Simulation summary

## tetragonal YNbO4 (No. 88), Mn substituting for Nb, 1-in-10 replacement
BLYP results
calculated widest gap in the density of states around EF: 1.485 eV
calculated HOMO-LUMO gap: 1.485 eV
expt.: undoped YNbO4 (monoclinic fergusonite, C2/c): band gap 4.55 eV (powder, UV-vis diffuse reflectance)

## SrZnB2O5 (No. 5), neutral Zn self-interstitial, 27-atom cell, chemical potentials of the pure elements
HSE06 results
remark: doubtful: it includes the strain energy of another functional's geometry
formation energy: 2.71 eV

## PtNi2Al3 (No. 47), Si substituting for Al (next to 6 Al, 6 Ni and 2 Pt), 1-in-12 replacement
r2SCAN results
average DOS within approximately ±0.4 eV of the Fermi level: 0.382 states/eV per atom

## Pt5PdGe2Si (010) (No. 38), 22.8 Å slab
HSE06 results
calculated band gap: 0.00 eV

## beta-Pu2O3 (10-11), 8.5 Å slab
PBEsol results
mean nearest-neighbor separation: 2.224 Å
slab thickness between the outermost nuclei: 7.577 Å
shortest interatomic distance: 2.135 Å

## ordered Sn0.5Si0.5O2 (No. 65), Ge substituting for Si, 1-in-4 replacement
evGW0@r2SCAN results
calculated widest gap in the density of states around EF: 4.431 eV
calculated HOMO-LUMO gap: 4.431 eV

## V2AlN (11-20) (No. 194), 5.7 Å slab
r2SCAN results
work function Φ: 3.81 eV

## In3PAs2 (No. 4), Mg substituting for In (site 2 of 3), 1-in-12 replacement
PET-MAD-S 1.6+D3(BJ) (machine-learned potential) results
ΔE_sub: -0.09 eV